Calculated properties

PBE+D4 predicts that In2Ga2P3Sb (Amm2) (-1.6% uniaxial strain along [100]) has a mean atomic volume of 24.6 Å^3/atom. PBE gives AgBiO2 (R-3m) a mean atomic volume of 18.9 Å^3/atom. PBE gives RuVSi (F-43m, cubic) a mean atomic volume of 15.6 Å^3/atom. PET-OMat-S (machine-learned potential) predicts that TiNi2Al (Fm-3m) has a mean atomic volume of 12.7 Å^3/atom. GFN1-xTB (tight binding) gives CSi3 (R3m, rhombohedral) (under biaxial strain of +2.4% in the (0001) plane) a mean atomic volume of 16.9 Å^3/atom. PBE predicts that B2 ZnTi has a mean atomic volume of 15.6 Å^3/atom. r2SCAN predicts that SnAuAg2 (P3m1, trigonal) (external pressure of 8 GPa) has a mean atomic volume of 18.1 Å^3/atom. PBEsol predicts that Hf2SiN4 (Pm, monoclinic) has a mean atomic volume of 14.2 Å^3/atom. PBEsol predicts that InGaPSb (Pmm2) (-0.8% biaxial strain in the (010) plane) has a mean atomic volume of 26.5 Å^3/atom. PBEsol predicts that Li3CuB4C4 (P2/m) (+1.5% uniaxial strain along [001]) has a mean atomic volume of 7.8 Å^3/atom. PET-OMAD-S (machine-learned potential) predicts that Na3BrI2 (P-3m1, trigonal) (under biaxial strain of +1% in the (0001) plane) has a mean atomic volume of 30.9 Å^3/atom. Experimentally, unstrained CuBr (F-43m) has a volume of 23.03 Å³/atom (diffraction). rev-vdW-DF2 predicts that zinc-blende CuBr (under biaxial strain of +1% in the (001) plane) has a mean atomic volume of 23.1 Å^3/atom. PBEsol predicts that AlSc4YN6 (Pm, monoclinic) has a mean atomic volume of 11.3 Å^3/atom. PBE+U predicts that NiMnNa2F7 (Imma, orthorhombic) has a mean atomic volume of 13.1 Å^3/atom. MACE-MPA-0+D3(BJ) (machine-learned potential) predicts that Mg2AsCl (P3m1) (+2.4% biaxial strain in the (0001) plane) has a mean atomic volume of 23.5 Å^3/atom. PBE gives GaCo8Fe4Si3 (R-3m, rhombohedral) a mean atomic volume of 11.3 Å^3/atom. Measurements on NaCl (Fm-3m) at ambient pressure find a volume of 22.43 Å³/atom (298 K, diffraction). r2SCAN predicts that NaCl (external pressure of 1 GPa) has a mean atomic volume of 21.1 Å^3/atom. PBE predicts that orthorhombic MgGeN2 (Pna2_1, orthorhombic) (under biaxial strain of -0.75% in the (001) plane) has a mean atomic volume of 11.9 Å^3/atom. PBE+D3(BJ) gives In4TeSe2S (P3m1, trigonal) (P3m1-type order, 25% pairs of dissimilar atoms) a mean atomic volume of 30.0 Å^3/atom. SevenNet-0 (machine-learned potential) predicts that NiCoGeSi (P2_1/m, monoclinic) (under biaxial strain of -1.5% in the (001) plane) has a mean atomic volume of 12.5 Å^3/atom. PET-OMat-S (machine-learned potential) predicts that NbHfC2 (R-3m, rhombohedral) has a mean atomic volume of 11.9 Å^3/atom. PET-OMat-S (machine-learned potential) gives TiCrCN (Pmmm, orthorhombic) a mean atomic volume of 9.5 Å^3/atom. PBE+D3(BJ) gives WAsBr (P-3m1, trigonal) a mean atomic volume of 19.6 Å^3/atom. MACE-MPA-0 (machine-learned potential) gives Co2NiAg2CuAl6 (Pmm2) a mean atomic volume of 13.5 Å^3/atom.